DFT results

When ZnS (P63mc) is measured, the volume is 19.81 Å³/atom (4-layer polytype, diffraction). We ran HSE on 4H-zinc sulphide and found that its mean atomic volume is 20 Å^3/atom.
We ran r²SCAN on Ta5W4B2 (Cmmm) and found that its E_form is -0.4 eV atom⁻¹.